Calculated properties

VN (vanadium(III) nitride) in F-43m, No. 216
functional: DFT-LDA
density of states within about 0.2 eV of the Fermi energy: 0.952 states/eV per atom
avg. Fermi velocity vF: 2.511 10⁵ m/s

Ge3C in P3m1, No. 156, at 8 GPa
functional: DFT-LDA
density of states within about 0.2 eV of the Fermi energy: 0.196 states/eV per atom

RhCo2Pt3 intermetallic in P4/mmm, No. 123
functional: optB86b-vdW
density of states within about 0.2 eV of the Fermi energy: 1.383 states/eV per atom
spin polarisation near the Fermi level: -17.32 %
maximum local spin moment: 1.889 μB

NiPt in P3m1, +1.6% biaxial strain in the (11-20) plane, other dimensions held
functional: DFT (PBE)
density of states within about 0.2 eV of the Fermi energy: 1.570 states/eV per atom
spin polarisation near the Fermi level: -65.76 %
maximum local spin moment: 0.846 μB
strain energy per atom: 9.927 meV/atom
average in-plane normal stress (+ tensile, − compressive): 7.115 GPa
observed: unstrained Ni0.5Pt0.5 (alloy, Fm-3m): ordered moment = 0.28 μB (for Ni, magnetic diffuse neutron scattering)

Zn2SSe in R-3m
functional: DFT (PBE)
density of states within about 0.2 eV of the Fermi energy: 0.216 states/eV per atom
avg. Fermi velocity vF: 3.816 10⁵ m/s

cubic perovskite SrNbO3, -0.5% uniaxial strain along [110]
functional: r2SCAN meta-GGA
remark: doubtful
density of states within about 0.2 eV of the Fermi energy: 0.243 states/eV per atom

strontium ruthenium niobium oxide Sr2RuNbO6 in P4/mmm, No. 123, +2% uniaxial strain along [001], other dimensions held
functional: DFT (PBE)
density of states within about 0.2 eV of the Fermi energy: 0.293 states/eV per atom
spin polarisation near the Fermi level: -16.37 %
maximum local spin moment: 0.519 μB

zeta′-Au5Sn, -1.5% biaxial strain in the (0001) plane
functional: r2SCAN meta-GGA
density of states within about 0.2 eV of the Fermi energy: 0.239 states/eV per atom

SbGaSe2Te in Cm, No. 8, -1% biaxial strain in the (100) plane
functional: PBE+D3(BJ)
density of states within about 0.2 eV of the Fermi energy: 0.196 states/eV per atom
strain energy per atom: 1.525 meV/atom
average in-plane normal stress (+ tensile, − compressive): -0.855 GPa

ReRh3 in P63/mmc
functional: RPBE
density of states within about 0.2 eV of the Fermi energy: 1.137 states/eV per atom

Zr2Ag intermetallic in I4/mmm, No. 139, at 6 GPa
functional: DFT (PBE)
density of states within about 0.2 eV of the Fermi energy: 0.703 states/eV per atom
avg. Fermi velocity vF: 4.059 10⁵ m/s

MnFe3 intermetallic in C2/m, No. 12, -1% biaxial strain in the (001) plane
functional: DFT (PBE)
remark: doubtful
density of states within about 0.2 eV of the Fermi energy: 1.376 states/eV per atom
avg. Fermi velocity vF: 2.530 10⁵ m/s
spin polarisation near the Fermi level: 10.04 %
maximum local spin moment: 1.771 μB
strain energy per atom: 2.452 meV/atom
average in-plane normal stress (+ tensile, − compressive): -3.434 GPa

gadolinium lanthanum silicide GdLaSi4 in I-4m2, No. 119
functional: r2SCAN meta-GGA
density of states within about 0.2 eV of the Fermi energy: 0.501 states/eV per atom
spin polarisation near the Fermi level: -1.75 %
maximum local spin moment: 6.805 μB

1T'-tantalum(IV) telluride in C2/m, No. 12, -1.5% biaxial strain in the (001) plane
functional: DFT-LDA
density of states within about 0.2 eV of the Fermi energy: 0.364 states/eV per atom

hafnium niobium nitride Hf3Nb2N5 in R-3m, No. 166, at 6 GPa
functional: DFT-LDA
density of states within about 0.2 eV of the Fermi energy: 0.319 states/eV per atom

iron nickel boride FeNiB2 in Pmc21, No. 26
functional: DFT (PBEsol)
remark: doubtful
density of states within about 0.2 eV of the Fermi energy: 0.275 states/eV per atom

NbTeF2 in P4/mmm, No. 123, +3.6% biaxial strain in the (001) plane, other dimensions held
functional: DFT-LDA
density of states within about 0.2 eV of the Fermi energy: 0.594 states/eV per atom
avg. Fermi velocity vF: 4.466 10⁵ m/s
strain energy per atom: 39.06 meV/atom
average in-plane normal stress (+ tensile, − compressive): 7.664 GPa

VW2 intermetallic in Fmmm, No. 69
functional: RPBE
density of states within about 0.2 eV of the Fermi energy: 0.595 states/eV per atom
avg. Fermi velocity vF: 5.779 10⁵ m/s

CuScAsCl in R3m
functional: r²SCAN+D3(BJ)
remark: doubtful
density of states within about 0.2 eV of the Fermi energy: 0.470 states/eV per atom

CrC (chromium monocarbide) in P-6m2, No. 187, on the lattice of WC
functional: DFT (PBE)
density of states within about 0.2 eV of the Fermi energy: 0.454 states/eV per atom
avg. Fermi velocity vF: 2.730 10⁵ m/s
maximum local spin moment: 0.000 μB

Nb3Pt3SnGeSi2 in Pm, No. 6
functional: rev-vdW-DF2
density of states within about 0.2 eV of the Fermi energy: 0.447 states/eV per atom

CaLaTi2O6 in Fm-3m, at 3 GPa
functional: PBE+U+SOC
density of states within about 0.2 eV of the Fermi energy: 0.293 states/eV per atom

GaSb (gallium(III) antimonide) in R-3m, No. 166
functional: DFT (PBEsol)
density of states within about 0.2 eV of the Fermi energy: 0.510 states/eV per atom
avg. Fermi velocity vF: 12.87 10⁵ m/s

NiCu3 intermetallic in R-3m, No. 166, +2% biaxial strain in the (0001) plane, other dimensions held
functional: DFT (PBE)
density of states within about 0.2 eV of the Fermi energy: 0.532 states/eV per atom
avg. Fermi velocity vF: 5.300 10⁵ m/s

HfZr2VN4 in P4mm
functional: BLYP
density of states within about 0.2 eV of the Fermi energy: 0.494 states/eV per atom
spin polarisation near the Fermi level: 30.45 %
maximum local spin moment: 1.356 μB

TaAs in P63/mmc
functional: DFT (PBEsol)
density of states within about 0.2 eV of the Fermi energy: 0.286 states/eV per atom
arithmetic mean of the Voigt and Reuss shear moduli: 111.2 GPa
aggregate Young's modulus Y (VRH): 278.5 GPa
total energy with respect to the I41md structure: 80.10 meV/atom
ν (Hill average): 0.253
longitudinal sound speed in the polycrystalline material: 5.181 km/s

hafnium molybdenum sulfide HfMoS4, 2D sheet
functional: PBE+SOC
density of states within about 0.2 eV of the Fermi energy: 0.548 states/eV per atom

tungsten vanadium carbide WVC2 in Pmm2, No. 25, +3.6% shear strain between [001] and [100]
functional: optB86b-vdW
density of states within about 0.2 eV of the Fermi energy: 0.750 states/eV per atom
avg. Fermi velocity vF: 2.916 10⁵ m/s
strain energy per atom: 7.115 meV/atom
τ: 6.433 GPa

SrTaZn4Sb4 in P2/m
functional: r2SCAN meta-GGA
density of states within about 0.2 eV of the Fermi energy: 0.369 states/eV per atom

lead zirconium niobium oxide Pb2ZrNbO6 in P4/mmm, No. 123, +2% biaxial strain in the (001) plane
functional: LAK
density of states within about 0.2 eV of the Fermi energy: 0.476 states/eV per atom

platinum nickel silicide PtNiSi2 in Pmn21, No. 31, +1.6% biaxial strain in the (100) plane
functional: AM05
density of states within about 0.2 eV of the Fermi energy: 0.300 states/eV per atom
strain energy per atom: 4.387 meV/atom
average in-plane normal stress (+ tensile, − compressive): 2.895 GPa

magnesium aluminum arsenide MgAl2As2 in R-3m, No. 166
functional: PBE+D3(BJ)
density of states within about 0.2 eV of the Fermi energy: 0.051 states/eV per atom
arithmetic mean of the Voigt and Reuss shear moduli: 37.88 GPa
aggregate Young's modulus Y (VRH): 94.98 GPa
C11: 125.2 GPa
C12: 33.01 GPa
C13: 33.77 GPa